Mg$_{2}$InSbO$_{6}$ [No. 146] was studied in r²SCAN, where its computed band gap equals 3.04 eV.
the Fe-Co-Pt-Ni compound Fe$_{4}$Co$_{4}$PtNi [No. 38] (at 15 GPa) was studied in GGA-PBEsol, where its net magnetic moment equals 1.55 μB per atom.
Within EAM (force field), the Ti-Co-Cu-Ni compound TiCoCuNi [No. 216] is found to have a volume of 12.9 Å³ per atom.
Within r²SCAN, the Co-Au-In compound CoAu$_{2}$In$_{2}$ [No. 156] (remark: without LO-TO splitting) is found to have a highest zone-center phonon frequency of 198 cm⁻¹.
Within vdW-DF-cx, the Ta-Pb compound Ta$_{8}$Pb [No. 139] is found to have a density of states within about 0.2 eV of the Fermi level of 1.027 states/eV per atom.
magnesium manganese oxide (MgMnO$_{2}$) [No. 11] was studied in mBJ, where its computed band gap equals 3.11 eV.
Within sX-LDA, Ag$_{2}$ZnSiS$_{2}$Te$_{2}$ [No. 5] is found to have a computed band gap of 0.37 eV.
CH5NS2 [Pc] (at 4 GPa) was studied in HSE06+D3, where its computed smallest direct gap equals 2.270 eV.
Within r2SCANh, cadmium zinc sulfide (CdZn$_{3}$S$_{4}$) [No. 121] is found to have a computed band gap of 2.90 eV. Measurements on Cd0.25Zn0.75S (alloy, P63mc) find a band gap of 3.2 eV (film, optical absorption).
tantalum molybdenum nitride (TaMoN$_{2}$) [No. 51] was studied in PET-OMAD-S (machine-learned potential), where its shear modulus (Hill average) equals 167.1 GPa, its Young's modulus (Hill average) equals 428.2 GPa, its Poisson's ratio (Hill average) equals 0.282, its longitudinal speed of sound in a polycrystal equals 6.634 km/s, its transverse speed of sound in a polycrystal equals 3.657 km/s and its elastic Debye temperature equals 560.7 K.
Ba$_{4}$PbSeI$_{2}$ [No. 10] (-4.5% biaxial strain in the (001) plane) was studied in WC, where its energy relative to the unstrained cell equals 18.46 meV/atom and its mean in-plane stress, positive in tension equals -1.666 GPa.
Hg3ZnSe2Te2 [R3m] was studied in Stillinger-Weber (force field), where its bulk modulus equals 48 GPa.
Ni3Si [Pm-3m] was studied in MS-PBEl, where its volume equals 10.4 Å³ per atom.
SrTaNO$_{2}$ [No. 99] was studied in SevenNet-l3i5 (machine-learned potential) (remark: without LO-TO splitting), where its highest zone-center phonon frequency equals 698 cm⁻¹.
Within r²SCAN, the Ir-Mn-Ag compound IrMn$_{3}$Ag$_{2}$ [No. 6] (-3% biaxial strain in the (001) plane) is found to have a density of states within about 0.2 eV of the Fermi level of 0.521 states/eV per atom, a spin polarisation near the Fermi level of -21.73 %, a largest spin moment on one atom of 4.225 μB, an energy relative to the unstrained cell of 9.993 meV/atom and a mean in-plane stress, positive in tension of -2.562 GPa.
Within GGA-PBEsol, In$_{2}$Ga$_{2}$AsSb$_{3}$ [No. 166] (-2.25% uniaxial strain along [0001], other dimensions held) is found to have an energy relative to the unstrained cell of 3.039 meV/atom and a uniaxial stress, positive in tension of -1.849 GPa.
MgZn3S2Se2 [R3m] was studied in GGA-PBEsol, where its bulk modulus equals 66 GPa.
Within GGA-PBEsol, NaCdF3 [R3c] (-1% uniaxial strain along [11-20]) is found to have a volume of 14.4 Å³ per atom.
HgZn$_{2}$S$_{2}$Se [No. 160] was studied in PET-OMAD-S+D3(BJ) (machine-learned potential), where its bulk modulus equals 69 GPa.
C$_{6}$Cl$_{4}$S$_{4}$ [No. 14] (+1.2% uniaxial strain along [001]) was studied in rVV10, where its hole mass (harmonic mean over directions) equals 2.825 m_e, its energy relative to the unstrained cell equals 0.034 meV/atom and its uniaxial stress, positive in tension equals 0.024 GPa.
tantalum zirconium selenide (TaZrSe$_{2}$) [No. 194] was studied in BEEF-vdW, where its density of states within about 0.2 eV of the Fermi level equals 1.038 states/eV per atom.
Within r2SCAN+rVV10, the Ag-Cu-Sn compound Ag$_{2}$CuSn [No. 225] is found to have a computed band gap of 0.00 eV.
B2 TiRu (+6.75% shear strain between [110] and [001]) was studied in PET-OMAD-S (machine-learned potential), where its energy relative to the unstrained cell equals 17.05 meV/atom and its shear stress equals 5.799 GPa.
Within r²SCAN, Hg$_{3}$HfSe$_{2}$Br$_{6}$ [No. 14] (+3.38% shear strain between [100] and [010]) is found to have a mean electron effective mass of 0.48 electron masses.
Mn$_{3}$SiTe$_{4}$ [No. 121] was studied in PET-OMat-S (machine-learned potential) (remark: not the ground state), where its formation energy equals 0.05 eV per atom.
CmCl$_{3}$ [No. 176] was studied in r2SCANh, where its largest spin moment on one atom equals 6.558 μB.
CsGdTe2 [P63/mmc] was studied in MACE-MPA-0 (machine-learned potential), where its bulk modulus equals 26 GPa.
the Mg-Zr-Ru-Rh compound MgZrRuRh [No. 111] was studied in HSE, where its density of states within about 0.4 eV of the Fermi level equals 0.384 states/eV per atom.
TiMnFePt [Pmmm] (+2.4% uniaxial strain along [001]) was studied in GGA-PBEsol, where its net magnetic moment equals 1.10 μB per atom.
Within PET-OMat-S (machine-learned potential), Bi5As4Te [Immm] (remark: without LO-TO splitting) is found to have a highest zone-center phonon frequency of 153 cm⁻¹.
Within GGA-PBEsol, calcium gold arsenide (CaAu$_{4}$As$_{2}$) [No. 166] is found to have a volume of 19.2 Å³ per atom.
GeSc$_{2}$S$_{2}$Te$_{2}$ [No. 44] (+1.5% uniaxial strain along [010], other dimensions held) was studied in r²SCAN, where its energy relative to the unstrained cell equals 2.288 meV/atom and its uniaxial stress, positive in tension equals 1.886 GPa.